Computed values

formula  symmetry  case  functional  remark  result  experimental value
tetragonal F3KNi  P4/mmm, No. 123  at p = 1.5 GPa  DFT-r2SCAN  -  cell parameter a 3.987 Å; lattice parameter c 3.969 Å; ρ 4.074 g/cc; average nearest-neighbor distance ⟨d_NN⟩ 2.154 Å; ⟨d_NN⟩ (Ni site, 6-fold coordination) 1.991 Å  F3KNi (perovskite, Pm-3m) at ambient pressure: density 3.99 g/cm³
orthorhombic Al2B2N3P  Pmm2, No. 25  -  SevenNet-0 (machine-learned potential)  doubtful: it includes the strain energy of another functional's geometry  enthalpy of formation -0.27 eV/atom  -
trigonal ordered AlSe0.75S0.25  P3m1, No. 156  -  DFT (LDA)  -  conduction-band effective mass 0.47 m_0  -
Ga2NTe  R-3m  -  PET-OMat-S (machine-learned potential)  -  average volume per atom 17.8 Å³/atom  -
tetragonal MnZn3  P4/mmm, No. 123  (001) plane strained biaxially by -0.8%  DFT-PBE  -  magnetic moment 0.00 μB per atom  -
Se2Ta  -  atomically thin sheet, biaxial in-plane strain ε = -1.2%  PBE+SOC  -  calculated VBM–CBM gap 0.00 eV  -
fluorite-type NiSi2  -  -  DFT-PBE  -  cell parameter a 5.444 Å; ρ 4.729 g/cc; average nearest-neighbor distance ⟨d_NN⟩ 2.357 Å  a = 5.395 Å (fluorite), density 4.83 g/cm³ (cubic, 298 K)
orthorhombic IrO4Ti  Cmmm, No. 65  +2% axial strain along [001] at fixed cross-section  MACE-MPA-0 (machine-learned potential)  -  lowest ω_opt(Γ) (< 0 if imaginary) -197.9 1/cm  -
tetragonal NSW4  I-4m2, No. 119  fixed W4CS cell  AM05  -  DOS near E_F (about ±0.2 eV) 0.851 states/eV per atom  -
LaSbAl2O6  R32  -  SCAN  -  calculated E_g^dir 2.097 eV  -
trigonal Al2C6Cr3Ta5  P3m1, No. 156  (0001) plane strained biaxially by -1.5%  PET-OMat-S (machine-learned potential)  -  average volume per atom 11.7 Å³/atom  -
rutile O2Sn  -  under uniaxial strain of -1.5% in the [001] direction  DFT (LDA)  without LO-TO splitting  maximum zone-center phonon frequency (no LO-TO splitting) 748 1/cm  unstrained O2Sn (rutile (cassiterite), P42/mnm): highest zone-centre phonon 773 cm⁻¹ (Raman)